Task: estimate the CHGNet 0.3.0 (machine-learned potential) result for L12 PbPt3 (Pm-3m).
Answer: VRH shear modulus G 21.08 GPa, Hill Young's modulus E_H 60.87 GPa, second-order elastic constant C11 199.9 GPa, second-order elastic constant C12 171.6 GPa, second-order elastic constant C44 27.57 GPa and isotropic Poisson ratio (VRH) 0.444

Task: estimate the PBE+U result for Ca4Fe6ReO16 (Fmm2).
Answer: lattice parameter along the a axis 14.00 Å, b 14.01 Å and lattice parameter c 9.642 Å

Q: What does r2SCAN give for Al2CdGa2MgO8 (Imm2) (uniaxial strain ε = +2% along [100])?
A: The computed direct band gap is 3.397 eV.

Task: estimate the GW (G0W0 from PBE) result for InAl3B2N6 (P3m1).
Answer: computed direct band gap 2.021 eV

Task: estimate the PBE+U result for Cl6GdRb3 (Fm-3m).
Answer: largest single-site spin moment (m_max) 6.850 μB

Q: What does PET-OMat-S (machine-learned potential) give for AlC2InZr4 (P-6m2)?
A: The average volume per atom is 18.0 Å^3/atom.

Q: What does AM05 give for CaLiP (P-62m)?
A: The second-order elastic constant C13 is 27.30 GPa, the second-order elastic constant C33 is 124.3 GPa, the second-order elastic constant C44 is 50.51 GPa, the isotropic Poisson ratio (VRH) is 0.175, the isotropic aggregate V_P is 6.908 km s⁻¹ and the transverse sound velocity v_t of the polycrystalline aggregate is 4.335 km s⁻¹.

Task: estimate the PET-MAD-S 1.6 (machine-learned potential) result for cubic BaTiO3 (Pm-3m).
Answer: isotropic aggregate V_P 7.278 km s⁻¹, transverse sound velocity v_t of the polycrystalline aggregate 4.339 km s⁻¹ and θ_D^el 612.3 K
Measurements on BaTiO3 (P4mm) find a longitudinal speed of sound of 5.5 km/s and a transverse speed of sound of 2.9 km/s.

Task: estimate the BLYP result for Co3Fe3Si2 (R3m) ((0001) in-plane biaxial strain of +1%, no out-of-plane cell relaxation).
Answer: net spin moment 1.31 μ_B/atom
In experiments on unstrained Fe1.5Co1.5Si (alloy, Fm-3m), the saturation moment per atom is 1.405 μB (1.8 K, SQUID magnetometry).

Q: What does PBE+D3(BJ) give for S2Se2SnV (P3m1)?
A: The D(E) averaged from about 0.2 eV below to about 0.2 eV above E_F is 0.374 states/eV per atom, the spin polarisation in the vicinity of the Fermi level is 76.43 % and the largest single-site spin moment (m_max) is 1.191 μB.

Q: What does r2SCAN give for α-quartz GeO2?
A: The average volume per atom is 13.6 Å^3/atom.
Experiment gives GeO2 (P3221) a volume of 13.53 Å³/atom (diffraction).

Task: estimate the PET-OMat-S (machine-learned potential) result for BSnTi2 (P6_3/mmc).
Answer: formation enthalpy -0.52 eV atom⁻¹

Task: estimate the WC result for alpha-GeTe ((0001) in-plane biaxial strain of +3%, no out-of-plane cell relaxation).
Answer: strain-induced change in total energy 17.33 meV/atom and mean in-plane normal stress in the tension-positive convention 3.163 GPa

Task: estimate the PBEsol result for Sr2HfMnO6 (P4/mmm) (started as Pmmm).
Answer: density ρ 6.682 g/cc, avg. NN distance r_NN 2.093 Å, lattice parameter along the a axis 4.005 Å, lattice parameter c 7.820 Å and shortest Mn nearest-neighbor distance 1.837 Å

Q: What does PBE give for Cr6Si6Zr (P6/mmm)?
A: The lattice parameter along the a axis is 4.930 Å and the lattice parameter c is 8.062 Å.

Task: estimate the HSE06@PBE result for AsF5 (I4/m) (at p = 2 GPa).
Answer: computed band-gap energy 6.03 eV

Task: estimate the PBEsol result for AgKO2 (Cmcm).
Answer: density ρ 3.963 g/cc, avg. NN distance r_NN 2.155 Å, lattice parameter along the a axis 4.245 Å, b 11.99 Å, lattice parameter c 5.893 Å and mean bond length between the Ag site and its 4 nearest neighbours 1.992 Å

Task: estimate the PBE result for SiGe (P3m1) (remark: without LO-TO splitting).
Answer: highest optical phonon frequency at Γ 469 1/cm
Experimentally, Si0.5Ge0.5 (diamond-type random alloy, Fd-3m) has a highest zone-centre phonon of 490 cm⁻¹ (film, 300 K, Raman scattering).

Q: What does PBE give for HfSeSi (P4/nmm) (biaxial ε_∥ = +2%, (001) plane) (remark: doubtful)?
A: The strain-induced change in total energy is 9.671 meV/atom.

Task: estimate the optB88-vdW result for HfO4Ti (P-4m2).
Answer: computed direct band gap 2.374 eV

Task: estimate the PBEsol result for Cd4Hg2Se3Te3 (P3m1) (remark: doubtful).
Answer: VRH shear modulus G 12.63 GPa, Hill Young's modulus E_H 34.70 GPa, second-order elastic constant C11 62.44 GPa, second-order elastic constant C12 41.42 GPa, second-order elastic constant C13 32.33 GPa and second-order elastic constant C33 74.98 GPa

Q: What does r2SCAN give for O4SiSn (P2_1/c) (biaxial ε_∥ = +1.2%, (001) plane)?
A: The hole effective mass (harmonic mean over directions) is 1.472 m_e, the strain-induced change in total energy is 3.324 meV/atom and the mean in-plane normal stress in the tension-positive convention is 4.921 GPa.

Q: What does HSE06@PBE give for CdSSeZn (P3m1) (biaxial ε_∥ = -1%, (0001) plane)?
A: The computed direct band gap is 1.406 eV.
Experimentally, Cd0.5Zn0.5S0.5Se0.5 (wurtzite, P63mc) has a band gap of 2.43 eV (film, 300 K, optical transmission).

Task: estimate the GLLB-SC result for tetragonal BLiO2.
Answer: computed band-gap energy 12.10 eV
In experiments on BLiO2 (P21/c), the optical gap is 7.56 eV (vacuum-UV transmission cutoff).

Task: estimate the GFN1-xTB (tight binding) result for cubic InP (F-43m) (biaxial ε_∥ = +2%, (001) plane).
Answer: average volume per atom 27.1 Å^3/atom
In experiments on unstrained InP (F-43m), the volume is 25.03 Å³/atom (diffraction).

Q: What does GLLB-SC give for IRb (Pm-3m) (cell parameters taken from CsI)?
A: The hole effective mass (harmonic mean over directions) is 1.249 m_e.

Q: What does GLLB-SC give for GaIn2P3 (P3m1)?
A: The CBM effective mass is 0.11 m_e.

Q: What does LDA (VWN) give for Cl3Zr (P6_3/mcm) (remark: doubtful: the k-points may have missed a band edge, or a crossing of bands)?
A: The D(E) averaged from about 0.2 eV below to about 0.2 eV above E_F is 0.357 states/eV per atom.

Task: estimate the PET-OMAD-S (machine-learned potential) result for Zr4AlSn (P-6m2) (remark: without LO-TO splitting).
Answer: highest optical phonon frequency at Γ 277 1/cm

Task: estimate the WC result for PtSTe (F-43m).
Answer: isotropic Poisson ratio (VRH) 0.309, isotropic aggregate V_P 3.108 km s⁻¹, transverse sound velocity v_t of the polycrystalline aggregate 1.635 km s⁻¹ and θ_D^el 187.2 K

Q: What does PBEsol give for N7Ti6Zr (C2/m) (biaxial ε_∥ = +1.5%, (001) plane)?
A: The lattice parameter along the a axis is 10.14 Å, the b is 3.062 Å, the lattice parameter c is 8.984 Å, the density ρ is 5.707 g/cc, the avg. NN distance r_NN is 2.090 Å and the shortest Zr–neighbor distance in the first coordination shell is 2.200 Å.

Q: What does r2SCAN give for LaNaO12Pb2Ti4 (P-42m)?
A: The CBM effective mass is 0.72 m_e.